zinc-blende aluminum arsenide in F-43m, -1.5% biaxial strain in the (110) plane by DFT-LDA => atomic volume 22 Å^3/atom [experiment: unstrained AlAs (F-43m): volume 22.67 Å³/atom (diffraction)]
ilmenite-type sodium niobate by MACE-MPA-0 (machine-learned potential) => ΔE<sub>f</sub> -2.6 eV per atom [experiment: NaNbO3 (Pbcm): formation enthalpy -1315.9 kJ/mol (298 K)]
BaCaTiO<sub>4</sub> in I4mm, on the lattice of BaSrTiO4 by LDA+U => theoretical E<sub>g</sub>^dir 2.345 eV
Ge3Si in R3m by DFT (PBE) => atomic volume 23 Å^3/atom
PdNiSi in P3m1, +0.5% uniaxial strain along [1-100] by r2SCAN meta-GGA (remark: doubtful: it relaxed to a cell whose proportions differ from the given one's by over 8%) => average DOS within approximately ±0.2 eV of the Fermi level 0.391 states/eV per atom, total energy per atom referenced to zero strain 0.131 meV atom⁻¹, uniaxial stress (tension positive) 0.706 GPa
spinel magnesium chromite by DFT (PBE) (remark: not the ground state) => max. atomic spin moment m<sub>s</sub> 2.454 μB [experiment: ordered moment 2.63 μB (for Cr, 4.2 K)]
LiMg<sub>2</sub> in P-3m1, +1.5% uniaxial strain along [11-20] by DFT (PBEsol) => atomic volume 22 Å^3/atom
NbWMo<sub>2</sub>S<sub>8</sub> in Pmm2, +3% shear strain between [100] and [001] by r2SCAN+rVV10 => average DOS within approximately ±0.4 eV of the Fermi level 0.269 states/eV per atom
Ga<sub>2</sub>Al<sub>2</sub>P<sub>3</sub>As in Cm, +1% uniaxial strain along [001] by PET-OMAD-S (machine-learned potential) => total energy per atom referenced to zero strain 0.691 meV atom⁻¹, uniaxial stress (tension positive) 1.082 GPa
WPI in P-6m2 by DFT-LDA => average DOS within approximately ±0.2 eV of the Fermi level 0.547 states/eV per atom
CdHgSe<sub>2</sub> in P-4m2, -4.5% biaxial strain in the (001) plane by DFT (PBE) => length of lattice vector a 4.216 Å, c-axis length 6.609 Å, D<sub>calc</sub> 6.655 g/cc, average nearest-neighbor distance 2.672 Å, shortest Se–neighbor distance in the first coordination shell 2.666 Å, longest Se bond length in the first coordination shell 2.691 Å
SrTi2ZrO6 in P4/mmm, at 16 GPa by MACE-MPA-0 (machine-learned potential) => atomic volume 11 Å^3/atom
Zn<sub>2</sub>SnGeO<sub>6</sub> in R3 by DFT (PBEsol) (remark: doubtful) => orientationally averaged effective hole mass (harmonic average) 2.403 m0
In4NP2As in Amm2, at 8 GPa by DFT (PBEsol) (remark: doubtful: the result may have an error that comes from the set-up or the analysis) => average distance from the In site to its first coordination shell 2.365 Å
RuNiGe<sub>2</sub> in Pmn2<sub>1</sub>, at 5 GPa by DFT (PBEsol) => atomic volume 14 Å^3/atom
Hg<sub>4</sub>Se<sub>3</sub>S in P-43m, +2.4% biaxial strain in the (001) plane, other dimensions held by PBE+D3(BJ) => total energy per atom referenced to zero strain 9.939 meV atom⁻¹, average in-plane stress (σ<sub>xx</sub> + σ<sub>yy</sub>)/2 (tensile > 0) 2.188 GPa
Al<sub>2</sub>SeS in P-6m2 by GW (G0W0 from PBE) => theoretical E<sub>g</sub>^dir 3.440 eV
MoSnO<sub>4</sub> in Cmmm by DFT (PBE) => atomic volume 12 Å^3/atom
TiTaCSi in R3m, at 6 GPa by DFT (PBE) => atomic volume 13 Å^3/atom
ZrMn<sub>9</sub>In<sub>2</sub> in P4/mbm by DFT (PBE) => total magnetic moment per atom 0.2 μB/atom
InGa<sub>3</sub>Al<sub>2</sub>N<sub>6</sub> in R3, +1.5% biaxial strain in the (0001) plane by DFT (PBEsol) => length of lattice vector a 5.656 Å, c-axis length 15.47 Å, D<sub>calc</sub> 5.371 g/cc, average nearest-neighbor distance 1.944 Å, shortest Ga–neighbor distance in the first coordination shell 1.959 Å, longest Ga bond length in the first coordination shell 2.011 Å
Y<sub>2</sub>LuScO<sub>6</sub> in R3, R3 order with 50% unlike pairs by HSEsol => theoretical electronic band gap 6.0 eV
SnGe<sub>2</sub>N<sub>4</sub> in Imma by PET-MAD-S 1.6 (machine-learned potential) => atomic volume 11 Å^3/atom
CsKI<sub>2</sub> in P-3m1 by MACE-MPA-0 (machine-learned potential) => bulk modulus K 10 GPa
HfTaNbC<sub>3</sub> in P3m1 by r2SCAN meta-GGA => atomic volume 12 Å^3/atom
Pb<sub>2</sub>ZrSnSe<sub>6</sub> in Cm by DFT (PBEsol) => electron effective mass 0.50 m0
zinc-blende ZnS in F-43m, +1.6% uniaxial strain along [001], other dimensions held by DFT (PBE) => electron effective mass 0.17 m0 [experiment: unstrained ZnS (zincblende, F-43m): electron mass 0.34 m_e (average mass at zone centre)]
Fe2CoPt in Pmmm by DFT (PBEsol) => atomic volume 12 Å^3/atom
Pb<sub>2</sub>NbTiO<sub>6</sub> in P4mm by DFT (PBEsol) => atomic volume 13 Å^3/atom
AuCuSn<sub>2</sub> in P3m1 by PET-OMat-S (machine-learned potential) => ΔE<sub>f</sub> -0.1 eV per atom
NaLiTa<sub>2</sub>O<sub>6</sub> in Cmmm by r2SCAN meta-GGA => atomic volume 12 Å^3/atom
MgZnO<sub>2</sub> in P3m1 by rigid-ion Morse (force field) => atomic volume 12 Å^3/atom